First-principles data

rhombohedral Ag3AsO4 (R3c, no. 161) | optB88-vdW | formation enthalpy -0.69 eV per atom; vs expt.: Ag3AsO4 (P-43n): formation enthalpy = -634 kJ/mol (powder, 298 K, tabulated standard enthalpy)
Zr2TiSe3Te3 (Cm) | r2SCAN+D3(BJ)+SOC (remark: doubtful: it includes the strain energy of another functional's geometry) | formation enthalpy -1.22 eV per atom
orthorhombic BaSr2Zn4 (Immm, no. 71) | N12 (remark: doubtful: it includes the strain energy of another functional's geometry) | formation enthalpy -0.05 eV per atom
tetragonal SrHfPt (P4/nmm, no. 129) | MS0 (remark: doubtful: it includes the strain energy of another functional's geometry) | formation enthalpy -0.78 eV per atom
tetragonal Zr2PdGe2 (P4/mbm, no. 127) | DFT (PBEsol) | formation enthalpy -0.87 eV per atom
monoclinic Ti4CuSi4 (C2/m, no. 12) | HSE06 hybrid DFT (remark: doubtful: it includes the strain energy of another functional's geometry) | formation enthalpy -0.73 eV per atom
tetragonal La4HfAs5 (I4, no. 79) | r2SCAN meta-GGA | formation enthalpy -1.65 eV per atom
Hf4O (Fdd2) | r2SCAN meta-GGA | formation enthalpy -1.17 eV per atom